## TaPb₂ScO₆ (No. 25), -1% uniaxial strain along [001]
HSEsol results
theoretical band gap E_g: 3.64 eV

## cubic TiSrO₃
GW (G0W0@PBE) results
theoretical band gap E_g: 3.31 eV
experiment: band gap 3.25 eV (perovskite, indirect)

## ordered CuIn₀.₅Al₀.₅O₂ (No. 164)
SCAN results
theoretical band gap E_g: 0.98 eV

## 2H-AlN
B3LYP results
theoretical band gap E_g: 5.98 eV
experiment: band gap 6.2 eV (adamantine, 300 K)

## α-SnCsI₃ (No. 221), -1.2% uniaxial strain along [111]
DFT (r2SCAN) results
theoretical band gap E_g: 0.47 eV

## PtZrSi (No. 216), -0.5% biaxial strain in the (001) plane
GW (G0W0@LDA) results
theoretical band gap E_g: 1.61 eV

## Ti₅SiN₈ (No. 216)
mBJ results
theoretical band gap E_g: 1.14 eV

## Hf₂ScKO₆ (No. 38), at 5 GPa
AM05 results
theoretical band gap E_g: 3.41 eV

## LaNiGa2 (Cmmm), at 12 GPa
DFT-LDA results
theoretical band gap E_g: 0.00 eV

## GeSi4C5 (P3m1), +1% biaxial strain in the (0001) plane, other dimensions held
HSE06@PBE results
theoretical band gap E_g: 2.33 eV

## wurtzite InP (No. 186), +1.6% uniaxial strain along [1-100], other dimensions held
HSE06@PBE results
theoretical band gap E_g: 1.30 eV
experiment: InP (P63mc): band gap 1.42 eV (nanostructure, 300 K, photoluminescence)

## GeC₅Si₂ (No. 8), +2% uniaxial strain along [100], other dimensions held
mBJ results
theoretical band gap E_g: 2.02 eV

## Zn₃Sr₂O₅ (No. 71), at 4 GPa
PBE+D3 results
theoretical band gap E_g: 0.57 eV

## ordered Ta₁.₅Nb₀.₅S₅ (No. 25)
DFT (PBE) results
theoretical band gap E_g: 0.00 eV

## Mo₄TaTi (No. 10), +0.75% biaxial strain in the (001) plane
LAK results
theoretical band gap E_g: 0.00 eV

## hawleyite (CdS), at 4 GPa
PBE0 results
theoretical band gap E_g: 2.75 eV
experiment: CdS (sphalerite, F-43m) at ambient pressure: band gap 2.4 eV

## PbSe, two-dimensional structure, +1% uniaxial strain in its plane, at right angles to a shortest lattice vector
DFT (PBEsol) results
theoretical band gap E_g: 1.04 eV

## MoNbN₂ (No. 164), at 10 GPa
SCAN results
theoretical band gap E_g: 0.00 eV

## ordered Ta₀.₅Nb₀.₅N (No. 12), at 3 GPa
DFT (PBE) results
theoretical band gap E_g: 0.00 eV

## Ge₂SbScS₅ (No. 156)
rev-vdW-DF2 results
theoretical band gap E_g: 0.79 eV

## Ti₂LaKO₆ (No. 121), -1.5% biaxial strain in the (001) plane
LAK results
theoretical band gap E_g: 2.74 eV

## ordered Mg₀.₁Cd₀.₁Zn₀.₈Se (No. 156), -1.5% biaxial strain in the (10-10) plane
DFT (r2SCAN) results
theoretical band gap E_g: 1.56 eV

## InGaNAs (No. 160), at 4 GPa
rVV10 results
theoretical band gap E_g: 0.00 eV

## InLiO (P4/mmm), +4.5% biaxial strain in the (110) plane, other dimensions held
DFT (PBEsol) results
theoretical band gap E_g: 0.00 eV

## Ti₂SO (No. 44), -1% uniaxial strain along [100]
DFT (PBE) results
theoretical band gap E_g: 0.00 eV

## GeSiN₂O (No. 4), -3% biaxial strain in the (100) plane
DFT (PBEsol) results
theoretical band gap E_g: 3.87 eV

## ordered In₀.₅Al₀.₅N (No. 8)
AM05 results
theoretical band gap E_g: 1.13 eV
experiment: In0.5Al0.5N (alloy, wurtzite, P63mc): optical gap 2.56 eV (film, sputtered on sapphire, degenerate n-type 10^20-10^21 cm-3, Burstein-Moss shifted)

## layered LiCoO2 (R-3m), +4.5% uniaxial strain along [0001], other dimensions held
r2SCANh results
theoretical band gap E_g: 3.28 eV

## Ga2TeSe (R3m)
DFT (r2SCAN) results
theoretical band gap E_g: 0.66 eV
experiment: GaTe0.5Se0.5 (alloy, monoclinic, C2/m): band gap 1.8 eV (nanostructure, photoluminescence)

## zinc-blende SiGe (F-43m), at 4 GPa
DFT (r2SCAN) results
theoretical band gap E_g: 0.71 eV
experiment: Si0.5Ge0.5 (alloy, amorphous): optical gap 1.43 eV (film, hydrogenated a-Si,Ge:H, about 50 at.% Ge, magnetron sputtered, Tauc plot)

## ordered NiP₀.₅As₀.₅ (No. 187), +3% biaxial strain in the (0001) plane
DFT-LDA results
theoretical band gap E_g: 0.00 eV

## ZnBeSeTe (No. 156)
PBEsol+U+SOC results
theoretical band gap E_g: 0.91 eV